Task: estimate the r²SCAN result for MgCd2HgS4 (space group I-42m).
Answer: volume 24.8 Å³ per atom

Task: estimate the r²SCAN result for lanthanum chromium oxide (space group Imma).
Answer: volume 11.7 Å³ per atom
As measured, LaCrO3 (Pnma) has a volume of 11.71 Å³/atom (diffraction).